DFT results

crystal  symmetry  case  functional  remark  result  expt.
Pt4FeMnTi2  Cmmm, No. 65  -  r2SCAN meta-GGA  -  ρ_calc 13.94 g/cm^3; mean NN distance 2.731 Å; lattice parameter a 5.569 Å; lattice constant b 7.583 Å; lattice parameter c 5.568 Å; average bond length from Fe to its 12 closest atoms 2.748 Å  -
Hf2ZrGa3Al6  Fmmm  -  HSE06 hybrid DFT  -  theoretical Eg 0.00 eV  -
rutile titania  -  sheared by +5.4% between the [110] and [001] axes  GFN1-xTB (tight binding)  -  theoretical Eg 1.45 eV  unstrained TiO2 (rutile, P42/mnm): band gap 3.0 eV
Co2Mo  Immm, No. 71  +3% biaxial strain parallel to (001)  r2SCAN meta-GGA  -  N(E) within ~0.2 eV of EF 0.782 states/eV per atom; mean Fermi speed 3.591 10⁵ m/s; spin polarisation in the vicinity of the Fermi level -33.48 %; maximum spin magnetic moment on a single atom 1.512 Bohr magnetons; strain-induced change in total energy 26.34 meV atom⁻¹; half-trace of the in-plane stress tensor (compression negative) 11.08 GPa  -
ordered InSe0.25S0.75  Cm, No. 8  -  r²SCAN+D3(BJ)  -  theoretical minimum vertical band gap 1.084 eV  -
GaAgPd4P  P4/mmm, No. 123  -  HSE06 hybrid DFT  -  N(E) within ~0.2 eV of EF 0.306 states/eV per atom  -
HfS2  R-3m  -  r²SCAN+D3(BJ)  doubtful  lattice thermal conductivity in the c direction at 300 K 2.658 W m-1 K-1  -
BaPdO3  P63mc  -1.2% uniaxial strain along [11-20]  r2SCAN meta-GGA  -  lattice parameter a 5.720 Å; lattice parameter c 5.331 Å; ρ_calc 6.466 g/cm^3; mean NN distance 2.162 Å; shortest bond length from O to its first coordination sphere 2.006 Å; distance from O to its farthest first-shell neighbor 2.022 Å  -
CuPdAsO  P4/nmm, No. 129  -  MACE-MPA-0 (machine-learned potential)  -  lowest optical-branch frequency at the BZ center (negative for an imaginary mode) 29.34 cm⁻¹  -
L12 InAg3  -  ε_[111] = -0.5%, uniaxial  PET-OMAD-S (machine-learned potential)  -  volume 17.7 Å³/atom  unstrained InAg3 (Pm-3m): volume 17.79 Å³/atom (diffraction)
ScLa3S  Pm-3m, No. 221  -  GGA-PBEsol  -  Voigt–Reuss–Hill shear modulus 26.33 GPa; Hill-averaged Young's modulus 67.45 GPa; elastic stiffness constant C11 117.1 GPa; elastic stiffness constant C12 18.43 GPa; elastic stiffness constant C44 16.82 GPa; VRH Poisson's ratio 0.281  -
Ti3Ru  P4/mmm  -  r2SCAN meta-GGA  -  ρph(300 K) in the ab plane 37.28 μΩ cm; c-axis resistivity due to electron-phonon scattering at 300 K 62.73 μΩ cm; total EPC strength λ 1.037; electron mean free path at 300 K 2.430 nm  -